Computed values

In experiments on MgSiO3 (enstatite, Pbca), the band gap is 8.8 eV (300 K, normal-incidence specular reflectance). Within DD-RSH-CAM, bridgmanite (magnesium metasilicate) (space group Pnma) is found to have a calculated widest gap in the density of states around E_F of 9.732 eV and a calculated energy gap between occupied and unoccupied states of 9.732 eV.
When undoped Si3N4 (P31c) is measured, the optical gap is 5.6 eV (powder, diffuse reflectance edge). Within GFN1-xTB (tight binding), Pt replacing Si (site 1 of 2) in α-trisilicon tetranitride (space group P31c) (site fraction 1/12) (remark: doubtful) is found to have a calculated widest gap in the density of states around E_F of 2.879 eV.
Within DFT-HSE06, BiSb3Sn2Te8 (space group R3m) is found to have a calculated widest gap in the density of states around E_F of 0.578 eV and a calculated energy gap between occupied and unoccupied states of 0.578 eV.
S substituting for Cl (site 4 of 4) in KMo2O2Cl7 (space group C2/c) (1 in 14) was studied in DFT-r2SCAN, where its calculated widest gap in the density of states around E_F equals 1.319 eV and its calculated energy gap between occupied and unoccupied states equals 1.319 eV.
Within DFT-HSE06, Pt replacing Ag in Ag2AlBiS4 (space group Pmn21) (site fraction 1/8) is found to have a calculated widest gap in the density of states around E_F of 1.677 eV and a calculated energy gap between occupied and unoccupied states of 0.000 eV.
Within CAM-B3LYP, a neutral Tl self-interstitial in Cl5Cs4Tl (space group I4) (supercell size: 40 atoms) (remark: doubtful) is found to have a calculated widest gap in the density of states around E_F of 3.689 eV.
Within DFT-HSE06, a neutral Rb self-interstitial in Mg4RbSb3 (space group P4/mmm) (supercell size: 32 atoms) is found to have a calculated widest gap in the density of states around E_F of 1.447 eV and a calculated energy gap between occupied and unoccupied states of 0.000 eV.
Measurements on undoped Rb2Cu2TiS4 (P42/mcm) find an optical gap of 2.19 eV (at an unstated temperature, from optical measurements). Ga substituting for Ti in Rb2Cu2TiS4 (space group P42/mcm) (1 in 4) was studied in DFT-HSE06, where its calculated widest gap in the density of states around E_F equals 2.489 eV, its calculated energy gap between occupied and unoccupied states equals 0.000 eV, its net μ_spin per cell equals 1 Bohr magnetons and its largest local spin magnetic moment μ_spin equals 0.094 Bohr magnetons.
In experiments on LaVO4 (P21/c), the band gap is 3.5 eV (monoclinic monazite, powder). monazite-type lanthanum orthovanadate was studied in HISS, where its calculated widest gap in the density of states around E_F equals 5.850 eV and its calculated energy gap between occupied and unoccupied states equals 5.850 eV.
Sb replacing Se in Al2MgSe4 (space group I-4) (site fraction 1/20) was studied in DFT-HSE06 (remark: doubtful), where its calculated widest gap in the density of states around E_F equals 1.497 eV.
F6Mn2Sn (space group P-31m) was studied in DD-PBE0, where its calculated widest gap in the density of states around E_F equals 5.375 eV, its calculated energy gap between occupied and unoccupied states equals 5.375 eV and its largest local spin magnetic moment μ_spin equals 4.659 Bohr magnetons.
A neutral Sn vacancy (site 2 of 2) in MgSn2O5 (space group Cmc21) (32-atom cell) was studied in RS-DDH, where its calculated widest gap in the density of states around E_F equals 3.815 eV, its calculated energy gap between occupied and unoccupied states equals 3.815 eV, its net μ_spin per cell equals 2 Bohr magnetons and its largest local spin magnetic moment μ_spin equals 0.556 Bohr magnetons.
Within DFT-HSE06, a neutral Al vacancy (site 2 of 2) in ZnAl2SnN4 (space group Pm) (32-atom cell) is found to have a calculated widest gap in the density of states around E_F of 0.955 eV, a calculated energy gap between occupied and unoccupied states of 0.137 eV, a net μ_spin per cell of 3 Bohr magnetons and a largest local spin magnetic moment μ_spin of 0.682 Bohr magnetons.
As measured, CdTe (P63mc) has a band gap of 1.47 eV (film, UV-Vis absorption). Mn replacing Cd in hexagonal cadmium(II) telluride (site fraction 1/18) was studied in DFT-PBEsol, where its calculated widest gap in the density of states around E_F equals 0.629 eV and its calculated energy gap between occupied and unoccupied states equals 0.629 eV.
Ga replacing Zn (next to 4 S) in ordered ZnS0.4Te0.6 (space group I-4m2) (site fraction 1/15) was studied in DFT-PBEsol, where its calculated widest gap in the density of states around E_F equals 0.787 eV and its calculated energy gap between occupied and unoccupied states equals 0.000 eV.
Within DFT (LDA), Mo3S5Se (space group P3m1) is found to have a calculated widest gap in the density of states around E_F of 0.611 eV and a calculated energy gap between occupied and unoccupied states of 0.611 eV.